DFT results

compound & symmetry & system & theory & remark & theoretical Eg [eV] & experimental value \\
\hline
cristobalite-type BAsO4 & - & - & HSE06@PBE & - & 6.3 & - \\
FePtNi6 & Cmcm & (010) in-plane biaxial strain of +1.5%, no out-of-plane cell relaxation & DFT (PBEsol) & - & 0.0 & - \\
YF3 & Fm-3m & - & GW (G0W0 from PBE) & - & 8.9 & - \\
SnMgS2 & P4mm & - & GW (G0W0 from PBEsol) & - & 1.3 & - \\
InGa2AlAs4 & Pm & +2.4% uniaxial strain along [010] & GW (G0W0 from PBE) & - & 1.1 & - \\
CdPbSeTe & R3m & - & HSE06@PBE & - & 1.2 & - \\
Al4P3As & Amm2 & - & GW (G0W0 from PBE) & doubtful: the step to a band edge, which was taken from another method's bands, may not hold here & 2.1 & - \\
SnPb5 & I-4m2 & under an applied pressure of 1 GPa & DFT (PBE) & - & 0.0 & - \\
maricite NaMnPO4 & Pnma & - & r2SCAN+rVV10 & not the ground state & 2.9 & band gap 5.18 eV (powder, UV-vis absorption) \\
Ga6N5P & Cm & under uniaxial strain of +4.5% in the [010] direction & r2SCAN meta-GGA & - & 0.4 & - \\
cubic BaZrO3 & Pm-3m & - & DFT-LDA & - & 3.1 & band gap 4.76 eV (cubic perovskite, UV-visible transmittance) \\
Cd2AsI & - & ultrathin sheet & rSCAN & - & 0.6 & - \\
EuSnO2S & P4/mmm & - & DFT (PBEsol) & - & 0.0 & - \\
HfZr3S8 & I-42m & under an applied pressure of 1.5 GPa & HSE06@PBE & - & 2.0 & - \\
InGa7N8 & Cmm2 & - & optB88-vdW & - & 1.0 & - \\
Ba2SrTi3O9 & Amm2 & ε_biax = -1.5% in the (001) plane & DFT (PBEsol) & - & 2.0 & - \\
LaGaAs & I-4m2 & - & PBE+D3(BJ) & - & 0.0 & - \\
4H-Ge & - & ε_biax = -2% in the (0001) plane & HSE06 hybrid DFT & - & 0.6 & - \\
InGa2AlO6 & R3 & - & GW (G0W0 from PBE) & - & 4.0 & - \\
GaBN2 & Pmm2 & under an applied pressure of 4.5 GPa & PBE0@PBE & - & 4.5 & - \\
Ir3Si & Pm-3m & - & r2SCAN meta-GGA & - & 0.0 & - \\
Y2InGaO6 & P-6m2 & ε_biax = -2% in the (0001) plane & PBE0@PBE & - & 4.6 & - \\
rutile (TiO2) & - & ε_biax = -0.75% in the (001) plane & GW (G0W0 from PBE) & - & 3.1 & unstrained TiO2 (rutile, P42/mnm): band gap 3.0 eV (bulk) \\
Lu2GaAlO6 & C2/m & - & revTPSS & - & 3.7 & - \\
Hf2CSi & Pmmn & - & DFT (PBEsol) & - & 0.0 & - \\
rhombohedral BaTiO3 & - & - & GW (G0W0 from LDA) & - & 4.2 & BaTiO3 (tetragonal, P4mm): band gap 3.2 eV (approximate) \\
H4NiO2BrCl & Cm & - & HSE06 hybrid DFT & - & 3.7 & - \\
GeSiO4 & P321 & (0001) in-plane biaxial strain of -2.4%, no out-of-plane cell relaxation & GLLB-SC & - & 7.1 & - \\
In3GaO6 & R3 & +1.6% biaxial strain in the (10-10) plane & DFT (PBE) & - & 1.2 & - \\
Mg3Zn2Cd3Se8 & Pm & lattice parameters set to Mg3Zn2Cd3S8 values & HSE06@PBE & - & 2.0 & - \\
TiNbN2 & P4/mmm & +1.6% strain along [001], no Poisson relaxation & AM05 & - & 0.0 & - \\
WSSe & P-6m2 & - & HSEsol & - & 1.3 & WSSe (P3m1): optical gap 1.9 eV (film, 1 layer, 0 K, photoluminescence) \\